Computed values

r2SCAN+D3(BJ) predicts that HfSn2S6 in P-31m (remark: without LO-TO splitting) has a highest phonon wavenumber at q = 0 (without LO–TO splitting) of 332 cm-1. PBEsol predicts that HP-Bi2O3 in P31c (-1.6% biaxial strain in the (10-10) plane) has a calculated lowest direct bandgap of 1.534 eV. When unstrained Bi2O3 (β, tetragonal, P-421c) is measured, the band gap is 2.58 eV. r2SCAN gives trigonal KRhS2 in P-3m1 an average volume per atom of 20.2 Å^3/atom. r2SCAN predicts that PbCdSnTe3 in P3m1 has a calculated VBM–CBM gap of 0.00 eV. AM05 predicts that monoclinic Sr2Ca2Cd2P2BiSb in Cm has a calculated lowest direct bandgap of 0.341 eV. HSE06+D3(BJ) predicts that monoclinic Ga2Te5 in C2/m has a calculated VBM–CBM gap of 0.54 eV. Experimentally, Ga2Te5 (I4/m) has a smallest direct gap of 1.36 eV (film, optical absorption corrected for scattering). PBEsol predicts that hexagonal ZnAg6Al in P-6m2 (on the lattice of MgAg6Al) has a room-temperature resistivity of 7.0 μΩ cm. r2SCAN+D3(BJ) gives triclinic Te2O3F2 in P-1 (+2% biaxial strain in the (001) plane, other dimensions held) an average nearest-neighbor distance of 1.913 Å, a minimum first-shell distance around O of 1.882 Å and a distance from O to its farthest first-shell neighbor of 2.131 Å. BEEF-vdW predicts that orthorhombic ScIn2Ga2N5 in Imm2 has a directionally averaged hole effective mass (harmonic mean) of 0.603 m_0. r2SCAN gives tetragonal Hf2Au3 in P4/nmm a theoretical density of 16.82 g/cm3, an average nearest-neighbor distance of 2.874 Å, a unit-cell parameter a of 3.526 Å, a c-axis lattice parameter of 15.05 Å and an average Hf-site bond length (10 nearest neighbors) of 2.958 Å. HSE06 gives monoclinic K2H2Te in C2/c a calculated VBM–CBM gap of 4.11 eV. vdW-DF-cx gives rhombohedral SrCrF6 in R-3 a magnetization M of 0.25 Bohr magnetons per atom. r2SCAN gives LuNiZn4 in P-6m2 a basal-plane ρe-ph at 300 K of 29.16 μΩ cm, a phonon-limited electrical resistivity ρc at 300 K of 17.93 μΩ cm, an electron-phonon mass enhancement parameter λ of 0.538 and an electron mean free path at 300 K of 6.154 nm. r2SCAN predicts that monoclinic Sr9Te2Se in C2/m (on the lattice of Ba9Te2Se) has a DOS near EF (about ±0.4 eV) of 0.901 states/eV per atom. DD-PBE0 predicts that reidite (ZrSiO4) (+0.8% biaxial strain in the (001) plane) has a calculated lowest direct bandgap of 6.687 eV. HSE06+BSE predicts that InVO4-III (+0.8% uniaxial strain along [100]) has a lowest direct exciton binding energy of 1.053 eV, an optical gap (lowest bright exciton) of 3.771 eV and a refractive index at 589 nm including excitonic effects of 2.102. LDA gives tetragonal BaMg4Sn2Si in P4/mmm an E_f of -0.38 eV atom⁻¹. LDA gives trigonal Ca2PbTe3 in P-3m1 an E_f of -1.24 eV atom⁻¹. PBEsol+D3(BJ) predicts that monoclinic Zn3AsCl2I in Pm has a directionally averaged hole effective mass (harmonic mean) of 0.292 m_0. r2SCAN gives Ag10InSn in C2/m (+1.5% biaxial strain in the (001) plane) a mean in-plane stress σ∥ (positive = tensile) of 0.463 GPa. PBEsol predicts that hexagonal Zr3IrNi2Zn3 in P-62m has a C44 of 71.27 GPa, a νH of 0.346, a vL (polycrystal) of 4.919 km/s, an aggregate shear-wave velocity VS of 2.390 km/s and a θD from elastic constants of 320.4 K. mBEEF predicts that rhombohedral Sr3Zn3BiAs2H3 in R3 (at 7.5 GPa) has an average volume per atom of 17.8 Å^3/atom. r2SCAN+rVV10 predicts that rhombohedral Pb3Zn2Se5 in R3m (+2% biaxial strain in the (0001) plane, other dimensions held) (remark: without LO-TO splitting) has a highest phonon wavenumber at q = 0 (without LO–TO splitting) of 232 cm-1. HSE06 predicts that rhombohedral Ba3La4O9 in R-3 has a calculated lowest direct bandgap of 4.311 eV. LDA predicts that rhombohedral KLi2Sb in R-3m (remark: without LO-TO splitting) has a highest phonon wavenumber at q = 0 (without LO–TO splitting) of 402 cm-1. SevenNet-0 (machine-learned potential) predicts that rhombohedral CuAlO2 in R-3m has an average volume per atom of 9.3 Å^3/atom. Experimentally, CuAlO2 (R-3m) has a volume of 10.04 Å³/atom (diffraction). r2SCAN+D3(BJ) predicts that orthorhombic TiW2MoS2Se6 in Pmm2 has a theoretical density of 7.231 g/cm3, an average nearest-neighbor distance of 2.486 Å, a unit-cell parameter a of 3.299 Å, a b-axis length of 12.69 Å, a c-axis lattice parameter of 5.756 Å and an average distance d_avg from W to the 6 nearest atoms of 2.530 Å. LDA predicts that Pt7Cu in Fm-3m (remark: doubtful) has a DOS near EF (about ±0.2 eV) of 1.297 states/eV per atom. r2SCAN gives rhombohedral CaB2HfO6 in R-3c (-1.2% biaxial strain in the (0001) plane) (remark: without LO-TO splitting) a highest phonon wavenumber at q = 0 (without LO–TO splitting) of 1267 cm-1. TASK predicts that tetragonal BaSrCa2Sb2O in I4mm (-1.2% biaxial strain in the (001) plane) has a calculated VBM–CBM gap of 1.67 eV. r2SCAN+D3(BJ) gives CaS3 in Aea2 an average volume per atom of 21.8 Å^3/atom. r2SCAN predicts that RuCd2 in I4/mcm has an E_f of 0.26 eV atom⁻¹.